DFT results

| formula | space group | experiment | method | volume [Å³/atom] |
|---|---|---|---|---|
| Sc5RuAl4 | P4/mmm | - | r²SCAN | 18.6 |
| NiV2O6 | Amm2 | NiV2O6 (P-1): volume = 10.88 Å³/atom (diffraction) | r²SCAN+rVV10 | 14.0 |
| Ca2RuGa | R3m | - | GGA-PBEsol | 27.3 |
| La4Ga3Al | Pmm2 | - | PET-OMAD-S (machine-learned potential) | 27.1 |
| Mg6Ni2Ag | C2/m | - | GGA-PBEsol | 17.0 |
| Hf4Ni3Au | Pm | - | GGA-PBEsol | 16.7 |
| BiSbAs2Se2 | C2/m | - | r²SCAN+D3(BJ) | 27.2 |
| Ru3CoAl4 | I4/mmm | - | r²SCAN+rVV10 | 12.7 |